Within DFT-PBEsol, Hg$_{2}$TlAlCl$_{4}$ (Cm) is found to have a volume of 30.5 A^3/atom.
Within DFT-r2SCAN, Al$_{6}$As$_{5}$Sb (Pm) is found to have a mean Al-site bond distance (CN = 4) of 2.496 angstrom.
A freestanding sheet of InI$_{3}$ was studied in GLLB-SC, where its electron effective mass m* equals 1.45 mₑ.
Within DFT-r2SCAN, Heusler MnCo$_{2}$Si is found to have a magnetization M of 1.25 μB per atom. As measured, it has a saturation moment per atom of 1.268 μB (L2_1 full Heusler, 4 K, neutron diffraction).
Within MEAM (force field), CrCo$_{5}$ (P4/mmm) is found to have a VRH shear modulus G of 71.42 GPa, an E$_{Hill}$ of 191.0 GPa, an elastic stiffness c11 of 319.4 GPa, an elastic stiffness c12 of 111.7 GPa, an elastic stiffness c13 of 159.1 GPa and an elastic stiffness c33 of 258.5 GPa.
Within DFT-HSE06, Pt4Ni3Sn (I4/mmm) (spins ferromagnetic) is found to have an electronic density of states near the Fermi level (within about 0.4 eV) of 0.337 states/eV per atom, a spin polarization ratio near the Fermi energy of -41.81 % and a largest on-site spin moment of 1.249 μ_B.
Sr$_{2}$SnO$_{4}$ (P4$_{2}$/ncm) (under uniaxial strain of -0.5% in the [001] direction) was studied in PBEsol0, where its computed E$_{g}$^dir equals 5.270 eV and its median of the energy distribution of optical transitions equals 11.37 eV. Measurements on unstrained Sr2SnO4 (Cmce) find an optical gap of 4.6 eV (roughly, at an unstated temperature, by optical absorption).
Within DFT-PBEsol, YSc$_{3}$O$_{6}$ (R$\bar{3}$) is found to have a VRH shear modulus G of 77.57 GPa, an E$_{Hill}$ of 197.3 GPa, an elastic stiffness c11 of 311.7 GPa, an elastic stiffness c12 of 122.0 GPa and an elastic stiffness c13 of 70.48 GPa.
Within r2SCAN+SOC, WIn$_{8}$ (I4/mmm) (remark: doubtful: it includes the strain energy of another functional's geometry) is found to have a ΔH$_{f}$ of 0.33 eV atom⁻¹.
C$_{6}$H$_{3}$F$_{3}$ (C2/c) (at 6 GPa) was studied in mBEEF (remark: doubtful), where its orientationally averaged effective hole mass (harmonic average) equals 3.503 mₑ.
Within HSE03, CoNi5 (P4/mmm) (+1% biaxial strain in the (001) plane) is found to have a computed band gap of 0.00 eV.
Within DFT-r2SCAN, AgZnNbO$_{4}$ (C2) (C2 site ordering) is found to have a total-energy difference E − E(ordered I$\bar{4}$) of -1.584 meV atom⁻¹.